First-principles data

formula, symmetry, case, method, result, experiment
orthorhombic YReB2 (100), "Pnma, No. 62", -, r2SCAN+rVV10, γ_surf 2.88 J/m^2, -
"3C-SiC:ClV⁺ with side Sn + Ge, back Sn and strain (%) = (−0.8, +2, 0)", -, -, "PBE (216 sites)", zero-field splitting D 951.4 MHz; rhombic ZFS parameter 38.0 MHz; isotropic part of the ¹³C hyperfine tensor at C1 94.0 MHz; carbon-13 dipolar hyperfine constant b at the C1 site 18.8 MHz, -
orthorhombic Sr2SnF6, "Cmcm, No. 63", -, r2SCAN+rVV10, density 4.43 g/cm3; decomposition energy ΔE_d (compound minus competing phases) 31 meV atom⁻¹; atomisation energy per atom 5.05 eV atom⁻¹, -
orthorhombic KVO2(TeO3), "Pna2_1, No. 33", -, r²SCAN, volume per atom 15.3 Å³ per atom, "KVO2(TeO3) (P21/c): volume 15.41 Å³/atom (293 K, diffraction)"
rock-salt LaSb, -, -, r2SCAN+rVV10, density 6.21 g/cm3; decomposition energy ΔE_d (compound minus competing phases) -270 meV atom⁻¹; atomisation energy per atom 5.03 eV atom⁻¹; N(E_F) 0.07 per eV per atom, cohesive energy 913 kJ/mol (heats of formation)
tetragonal ThAl4C4, "I4/m, No. 87", -, r2SCAN+rVV10, volume per atom 12.5 Å³ per atom, -
orthorhombic ScNiP, "Pnma, No. 62", -, r²SCAN, formation energy per atom -1.28 eV atom⁻¹, -
H–Si(O)(O)–O–Si–CH3 dimer under +0.5% strain, -, -, r2SCAN ΔSCF with a full core hole, O 1s BE shift -0.34 eV; shift in 2p binding energy of the Si atom on the right 1.23 eV, -
Ca3AsN, Im-3, -, PBEsol, volume per atom 20.8 Å³ per atom, Ca3AsN (Pnma): volume 21.54 Å³/atom (diffraction)
rhombohedral Na3LaH2O2, "R-3m, No. 166", "element: Na, temperature: 600, vacancies: 2", "PET-MAD, by classical dynamics", "Na diffusion activation energy E_a (2% of Na sites vacant, MD with a universal MLIP) 0.40 eV", -
monoclinic BaMgZnCl6, "Pc, No. 7", -, r2SCAN+rVV10, calculated smallest valence-to-conduction band separation at the same k-point 5.12 eV, -
orthorhombic CaThSi3, "Cmmm, No. 65", -, r2SCAN+rVV10, formation energy per atom -0.49 eV atom⁻¹, -